Computed values

Within r2SCAN+U, tetragonal FeSr2O4 (I4/mmm, No. 139) (remark: the magnetic order is undecided) is found to have a maximum local magnetic moment of 3.48 μ_B, a J_s of 0.50 T, a magnitude of the spin polarization at the Fermi level of 100 % and a ferromagnetic stabilization energy relative to the lowest competing magnetic order of 3 meV per magnetic atom. In experiments on FeSr2O4 (I4/mmm), the ordered moment is 3.5 μB (for Fe, the largest in a cycloid that falls to 1.9 μB, at 1.8 K, by neutron diffraction, on a powder).
Within DFT (r2SCAN), orthorhombic CoNa2O3 (Ama2, No. 40) is found to have a maximum local magnetic moment of 2.80 μ_B, a J_s of 0.00 T and a ferromagnetic stabilization energy relative to the lowest competing magnetic order of -283 meV per magnetic atom.
orthorhombic Cr3Li4F12 (Pnnn, No. 48) was studied in r2SCAN+U (remark: the magnetic order is undecided), where its maximum local magnetic moment equals 3.11 μ_B, its J_s equals 0.57 T and its ferromagnetic stabilization energy relative to the lowest competing magnetic order equals 0.0 meV per magnetic atom.
Within DFT (r2SCAN), hexagonal Co4UB (P6/mmm, No. 191) is found to have a maximum local magnetic moment of 2.23 μ_B, a J_s of 0.22 T and a magnitude of the spin polarization at the Fermi level of 61 %.